Simulation summary

r2SCAN run on SrAu [Cmcm] finished: volume per atom = 29.4 Å^3/atom; vs experimental value: SrAu (P21/m): volume 29.10 Å³/atom (diffraction)
r2SCAN run on orthorhombic HfTiNi [Ima2] finished: formation energy per atom = -0.30 eV atom⁻¹
r2SCAN+rVV10 run on MgSn2F6 [P3m1] finished: calculated bandgap = 4.37 eV
r2SCAN run on tetragonal ZrCuSiP [P4/nmm] finished: formation energy per atom = -0.79 eV atom⁻¹
PBEsol, Reuss's bound at 300 K run on hexagonal MoP2 [P-6m2] finished: bulk modulus in the Reuss approximation at 300 K calculated with the PBEsol functional = 137.7 GPa; vs experimental value: MoP2 (Cmc21): bulk modulus 238 GPa (equation-of-state fit to compression data)
r2SCAN run on delafossite LuAgO2 [R-3m], temperature: 300 finished: κ_L along the highest-κ direction at 300 K (r2SCAN, BTE) = 14.35 W/m·K, isotopically pure average lattice thermal conductivity at 300 K (r2SCAN, BTE) = 12.79 W/m·K, relative weight of four-phonon processes in the scattering of heat-conducting phonons at 300 K (r2SCAN Boltzmann transport) = 26 %, Λ at κ_cum/κ_L = 0.5 (r2SCAN phonon BTE, 300 K) = 60.6 nm
r2SCAN run on Sc8B2C3 [R-3m] finished: highest magnetic moment on any atom = 0.07 μB, μ_0M = 0.01 T, magnitude of the spin polarisation P at the Fermi energy = 6 %, energy of the lowest non-ferromagnetic order relative to the ferromagnetic state = 7 meV per magnetic atom
PBEsol run on orthorhombic Be2Os(CN)6 [Immm] finished: net magnetic moment μ = 0.00 Bohr magnetons per atom
r2SCAN run on trigonal Mg2Pt2Sn [P-3m1] finished: crystallographic density D_x = 9.68 g/cm^3, formation energy ΔE_cp relative to the most competing phases = 99 meV atom⁻¹, energy of cohesion = 4.31 eV atom⁻¹, D(E_F) = 0.37 per eV per atom
r2SCAN, averaged at 300 K run on monoclinic TlSbS2 [C2/c] finished: average hole effective mass = 0.68 m₀
r2SCAN+rVV10 run on orthorhombic SeO2 [Pmc21] finished: crystallographic density D_x = 3.96 g/cm^3, formation energy ΔE_cp relative to the most competing phases = 51 meV atom⁻¹, energy of cohesion = 3.50 eV atom⁻¹; vs experimental value: SeO2 (downeyite, P42/mbc): density 4.161 g/cm³ (X-ray)
PBEsol run on tetragonal Th2Zn [I4/mcm] finished: ρ_max/ρ_min over crystal directions = 1.84, phonon-limited resistivity along the most conductive direction at 300 K = 22.77 uOhm cm, 300 K nanowire resistivity for a square cross section 8 nm on a side = 31.2 uOhm cm, τ_Drude(300 K) = 7.6 fs, PBEsol plasma energy = 4.44 eV, resistivity due to phonon scattering at 77 K, calculated with Ziman's formula = 7.11 uOhm cm
r2SCAN run on zinc-blende AgBr finished: formation energy per atom = -0.42 eV atom⁻¹; vs experimental value: AgBr (bromargyrite, Fm-3m): formation enthalpy -100.4 kJ/mol (298 K)
r2SCAN+rVV10 run on L11 PtCu [R-3m] finished: width of the photon-energy interval showing hyperbolic behaviour = 0.00 eV, chroma √(a*² + b*²) = 4, L* value = 84, a* = 0.00, b* = 4, minimum plasma energy over polarizations = 5.18 eV
r2SCAN run on Rb2In4O7 [P-31m] finished: crystallographic density D_x = 6.05 g/cm^3, formation energy ΔE_cp relative to the most competing phases = 13 meV atom⁻¹, energy of cohesion = 4.15 eV atom⁻¹; vs experimental value: density 6.04 g/cm³ (directly measured density)
r2SCAN run on Li15Mg6Cu15Sb4 [P-3m1] finished: volume per atom = 15.9 Å^3/atom
r2SCAN+rVV10, averaged at 300 K run on rhombohedral LiTaN2 [R-3m] finished: average hole effective mass = 0.84 m₀
PBEsol run on orthorhombic Lu2AlSi2 [Immm] finished: phonon-limited (1/ρ)(dρ/dT) at T = 300 K = 0.39 % per K
r2SCAN, of the electrons alone, at long wavelengths run on BiHg2Cl5 [Pmc21] finished: refr. index = 2.059, birefringence magnitude = 0.492
r2SCAN+rVV10 run on tetragonal Ba4Bi2O [I4mm] finished: crystallographic density D_x = 6.29 g/cm^3, formation energy ΔE_cp relative to the most competing phases = -64 meV atom⁻¹, energy of cohesion = 4.14 eV atom⁻¹
PBEsol run on orthorhombic LaSi [Cmcm] finished: formation energy per atom = -0.77 eV atom⁻¹; vs experimental value: LaSi (Pnma): formation enthalpy -130 kJ/mol, or -0.65 eV/atom (298 K)
HSE06 run on GaSi2As [R3m] finished: calculated minimum vertical gap between the valence and conduction bands = 1.63 eV
r2SCAN run on tetragonal KGa3 [I-4m2] finished: crystallographic density D_x = 4.33 g/cm^3, formation energy ΔE_cp relative to the most competing phases = -29 meV atom⁻¹, energy of cohesion = 2.57 eV atom⁻¹
r2SCAN run on orthorhombic CsIn3O5 [Pmmm] finished: net magnetic moment μ = 0.00 Bohr magnetons per atom
r2SCAN, averaged at 300 K run on rock-salt AgCl [Fm-3m] finished: average hole effective mass = 0.85 m₀
r2SCAN+rVV10 run on MgZn3O4 [Pmn21] finished: net magnetic moment μ = 0.00 Bohr magnetons per atom
rev-vdW-DF2 run on alpha-SnTe finished: formation energy per atom = -0.31 eV atom⁻¹; vs experimental value: SnTe (cubic, Fm-3m): formation enthalpy -61 kJ/mol
r2SCAN run on Na5SnSb [R3m] finished: calculated bandgap = 0.00 eV
r2SCAN run on trigonal NaZnNbO4 [P3] finished: crystallographic density D_x = 4.98 g/cm^3, energy of cohesion = 5.26 eV atom⁻¹
r2SCAN+rVV10 run on orthorhombic RbAuTe [Pmma] finished: formation energy per atom = -0.74 eV atom⁻¹
r2SCAN run on pyrochlore Y2Ge2O7 finished: volume per atom = 11.1 Å^3/atom; vs experimental value: Y2Ge2O7 (P43212): volume 13.01 Å³/atom (295 K, diffraction)
linear response in PBEsol run on cubic TaH2 [Fm-3m] finished: EPC constant λ = 0.72